First-principles data

Crystal & Symmetry & Case & Method & Remark & Result & measured \\
\hline
Li2Cd2PSb & R3m & - & PBEsol & - & G_VRH 28.57 GPa; isotropic Young's modulus in the Voigt–Reuss–Hill (VRH) scheme 71.91 GPa; c11 86.58 GPa; c12 32.89 GPa; c13 27.36 GPa; c33 98.77 GPa & - \\
PuGa & I4/mmm & ε_[110] = +1.5%, uniaxial & LDA & doubtful: it relaxed to a cell whose proportions differ from the given one's by over 8% & computed band gap E_g 0.00 eV & - \\
NaFe2BiO6 & R3 & magnetic ordering: ferromagnetic & LAK & - & largest on-site spin moment 3.803 Bohr magnetons & - \\
TiFePtNi & P4mm & - & r2SCAN & - & net magnetization 0.72 μB per atom & - \\
HfV2C2 & C2/m & C2/m order & PBEsol & - & formation enthalpy -0.54 eV per atom & - \\
Ta3Ir4Ti & P4/mmm & - & MACE-MPA-0 (machine-learned potential) & - & G_VRH 101.9 GPa; isotropic Young's modulus in the Voigt–Reuss–Hill (VRH) scheme 271.6 GPa; c11 440.7 GPa; c12 173.2 GPa; c13 187.2 GPa; c33 449.8 GPa & - \\
ZrCuAl & Imma & +3% [010] uniaxial strain, lateral dimensions fixed & LDA & - & near-Fermi-level density of states (DOS, window half-width ≈ 0.2 eV) 1.164 states/eV per atom & - \\
Na6H4ClF & C2/m & - & r2SCAN & - & m_e* 0.51 m_e & - \\
ordered W0.75Mo0.25S2 & Imm2 & under 2 GPa & LDA & - & computed band gap E_g 0.60 eV & W0.75Mo0.25S2 (alloy, P63/mmc): optical gap = 1.9 eV (1 layer, reflectance contrast at room temperature) \\
SrMg2Au2Si2 & R-3m & - & rMS-RPBEl & - & computed band gap E_g 0.00 eV & - \\
Ag6InSn & P-6m2 & - & PBEsol & - & formation enthalpy -0.06 eV per atom & - \\
Li7BiO6 & R3 & - & rVV10 & doubtful: it includes the strain energy of another functional's geometry & formation enthalpy -1.85 eV per atom & - \\